crystal & space group & system & method & remark & volume [Å³ per atom] & lab value \\
\hline
Ge5SnSiC5 & Pm & uniaxial strain ε = -0.5% along [010] & PBEsol & - & 13.8 & - \\
Ta2S5 & Pmmn & - & PBE & doubtful: it relaxed to a cell whose proportions differ from the given one's by over 8% & 30.1 & - \\
MnRhGe & P-62m & -3% uniaxial strain along [1-100] & SevenNet-l3i5 (machine-learned potential) & - & 14.9 & unstrained MnRhGe (Ima2): volume 14.71 Å³/atom (diffraction) \\
Ta2NbSbO10 & Pm & - & PBE & - & 14.2 & - \\
CdZnW2O8 & P2 & uniaxial strain ε = +1.2% along [100] & PBEsol & - & 11.8 & - \\
Ga3P2As & Imm2 & - & MACE-MPA-0 (machine-learned potential) & - & 21.7 & - \\
Zn2NBr & Pnma & +2.4% biaxial strain in the (100) plane & MACE-MPA-0+D3(BJ) (machine-learned potential) & - & 18.6 & - \\
Sr2AsF & P4/mmm & - & r²SCAN & - & 26.2 & - \\
Al8Se5S3 & Pm & +1.6% biaxial strain in the (001) plane & PET-OMat-S+D3(BJ) (machine-learned potential) & - & 24.0 & - \\
CdZn4O5 & R3m & - & PBEsol & - & 12.6 & - \\
AlB4N3As2 & Cm & - & PBEsol & - & 10.1 & - \\
NbSi5C6 & P3m1 & - & r2SCAN+rVV10 & - & 10.9 & - \\
Mg2HfSnO6 & P4/mmm & - & PBEsol & - & 12.9 & - \\
wurtzite aluminum arsenide & P63mc & - & SevenNet-0 (machine-learned potential) & - & 23.6 & AlAs (F-43m): volume 22.67 Å³/atom (diffraction) \\
PbNb2O6 & R3 & +0.5% biaxial strain in the (0001) plane & r²SCAN & - & 14.0 & unstrained PbNb2O6 (R3m): volume 13.62 Å³/atom (diffraction) \\
Au2ClI & Amm2 & - & PBE+D3(BJ) & - & 26.7 & - \\
MnP-type PdSi & Pnma & - & r²SCAN & - & 14.8 & volume 14.51 Å³/atom (diffraction) \\
CrMnSe2 & P-3m1 & at 10 gigapascals & MACE-MPA-0 (machine-learned potential) & not the ground state & 16.8 & - \\
rock-salt hafnium nitride & - & biaxially strained by +2.4% in the (001) plane & PET-OMat-S (machine-learned potential) & - & 12.1 & unstrained HfN (Fm-3m): volume 11.53 Å³/atom (diffraction) \\
Zr2Ir3Pt3B2 & P4mm & - & r²SCAN & - & 14.9 & - \\
Cd2HgS2Se & P3m1 & at 2 GPa & AM05 & - & 25.4 & - \\
zirconium titanate (ZrTiO4) & P2/c & biaxially strained by -2.4% in the (001) plane & PBEsol & - & 12.6 & - \\
TiW2HfSi4 & Pmm2 & +2.4% biaxial strain in the (001) plane & LDA & - & 15.4 & - \\
RuCoNi2 & Cc & - & SevenNet-l3i5 (machine-learned potential) & - & 11.5 & - \\
C3Ge2Si & P3m1 & - & PBE & - & 11.6 & - \\
Pt2Al3 & P-3m1 & at 12 gigapascals & PET-OMat-S (machine-learned potential) & - & 15.2 & - \\
NbIr3 & Pm-3m & - & PET-OMat-S (machine-learned potential) & - & 15.2 & volume 14.75 Å³/atom (diffraction) \\
Pt3Ni3Ge2Si & Pm & - & PBEsol & - & 13.3 & - \\
rutile germania & P42/mnm & biaxially strained by +0.5% in the (001) plane & rigid-ion Morse (force field) & - & 9.5 & unstrained GeO2 (P42/mnm): volume 9.22 Å³/atom (diffraction) \\
silica (SiO2) & P6422 & - & PET-MAD-S 1.6 (machine-learned potential) & - & 13.7 & volume 13.23 Å³/atom (diffraction) \\
LaRu3Si2 & P6/mmm & uniaxial strain ε = +3% along [0001] & r2SCAN+SOC & doubtful: it relaxed to a cell whose proportions differ from the given one's by over 8% & 16.8 & unstrained LaRu3Si2 (P63/m): volume 16.55 Å³/atom (diffraction) \\
SnMoS2Se2 & Cm & - & LDA & - & 20.8 & - \\